Computed values

## MgAg2SnTe4 (Fmm2)
HSE06 results
volume: 33.7 Å³ per atom

## Al₃Ir₂RuSc₃ (P6̄2m, #189)
vdW-DF3-opt1 results
volume: 16.4 Å³ per atom

## HfPt₂Se₈Sn (P2/m, #10)
r²SCAN+rVV10 results
volume: 23.8 Å³ per atom

## Pb₄Se₃Sn₂Te₃ (C2/m, #12)
PBEsol results
volume: 29.9 Å³ per atom

## As₂BGa₄Sb₃ (Imm2, #44)
PBEsol results
volume: 23.7 Å³ per atom

## Ba₂LaO₆Ta (R3̄, #148), under an applied pressure of 6 GPa
rSCAN results
volume: 15.5 Å³ per atom

## Hf2CN (C2/m)
N12 results
volume: 11.6 Å³ per atom

## CuY2PSe2 (I-4m2)
PBEsol results
volume: 27.2 Å³ per atom

## S₂SeTe₂Zn₅ (C2/m, #12)
PBEsol results
volume: 19.3 Å³ per atom

## stannite CdCu₂S₄Sn, ε_[100] = -1%, uniaxial
r2SCAN results
volume: 21.2 Å³ per atom

## AlCaIrTi (P4/nmm, #129), biaxially strained by -1.5% in the (110) plane
LAK results
volume: 17.5 Å³ per atom

## C₅H₉NO₃S (P1, #1)
MACE-MPA-0+D3(BJ) (machine-learned potential) results
volume: 10.2 Å³ per atom
experiment: volume 9.70 Å³/atom (298 K, diffraction)